At the GGA-PBE level, LiScFe2O4 (space group P4/mmm) (at 6 GPa) shows a change in volume of -5.100 %.
According to GGA-PBEsol, rhombohedral Hg7ZnSe3Te5 (space group R3m, No. 160) ((0001) in-plane biaxial strain of +0.75%) has a strain normal to the (0001) plane of -0.609 %.
According to GGA-PBEsol, trigonal W3VS5Se3 (space group P3m1, No. 156) (+3% (0001) biaxial strain, out-of-plane dimension fixed) has a density of states within about 0.4 eV of the Fermi level of 0.167 states/eV per atom, a spin polarisation near the Fermi level of -24.02 % and a largest spin moment on one atom of 0.946 μB.
At the GGA-PBEsol level, tetragonal Sr2TiRuO6 (space group I4/m, No. 87) (+1.6% (001) biaxial strain, out-of-plane dimension fixed) (remark: doubtful) shows a spin polarisation near the Fermi level of -50.28 %.
According to GGA-PBE, orthorhombic Ta3Mo2C5 (space group Immm, No. 71) ((100) in-plane biaxial strain of +2%) has a longest distance from Ta to its first shell of neighbours of 2.263 Å and a strain normal to the (100) plane of -1.198 %.
At the PBEsol+D3 level, orthorhombic InAl3P2As2 (space group Pmm2, No. 25) (ε_[100] = -0.8%, uniaxial) shows a mean electron effective mass of 0.32 electron masses.
According to GGA-PBEsol, B1 InN (ε_[001] = -1.6%, uniaxial) has a lowest optical phonon at the zone centre (negative if imaginary) of 254.0 cm⁻¹.
According to PET-OMat-S (machine-learned potential), orthorhombic NbVO5 (space group Pmn21, No. 31) (ε_[010] = -1%, uniaxial) has a volume of 13.7 Å³ per atom.
According to HSE06 hybrid DFT, zinc-blende ScN has a theoretical band gap of 3.64 eV. When ScN (rock salt, Fm-3m) is measured, the band gap is 1.2 eV (ARPES).
At the r2SCAN meta-GGA level, a sheet of GeBi2Se2Te2 (remark: doubtful) shows an electron affinity of 5.31 eV.
At the GFN1-xTB (tight binding) level, orthorhombic In3P2As (space group Imm2, No. 44) shows a shear modulus (Hill average) of 21.25 GPa, a Young's modulus (Hill average) of 57.25 GPa, a Poisson's ratio (Hill average) of 0.347, a Vickers hardness (empirical estimate) of 3.209 GPa, a longitudinal speed of sound in a polycrystal of 4.287 km/s and a transverse speed of sound in a polycrystal of 2.076 km/s.
According to GGA-PBEsol, monoclinic ZrSSe (space group C2, No. 5) has a volume of 23.9 Å³ per atom.
According to GFN1-xTB (tight binding), Ru3IrO8 (space group C2/m) (remark: without LO-TO splitting) has a highest zone-center phonon frequency of 557 cm⁻¹.
At the r2SCAN+rVV10 level, Mo3WTe8 (space group Imm2) shows a lattice constant a of 3.547 Å, a lattice constant b of 28.42 Å, a lattice constant c of 6.143 Å, a density of 8.007 g/cm³, a mean distance to the nearest neighbour of 2.724 Å and a shortest distance from Te to its first shell of neighbours of 2.723 Å.
At the HSE06 hybrid DFT level, tetragonal Ba3ZrHf2O9 (space group P4/mmm, No. 123) shows a theoretical smallest direct gap of 5.035 eV.
According to GFN1-xTB (tight binding), hexagonal TaWMo2Se8 (space group P-6m2, No. 187) (-2.4% (0001) biaxial strain, out-of-plane dimension fixed) has a density of states within about 0.4 eV of the Fermi level of 0.303 states/eV per atom, an energy relative to the unstrained cell of 12.56 meV/atom and a mean in-plane stress, positive in tension of -4.461 GPa.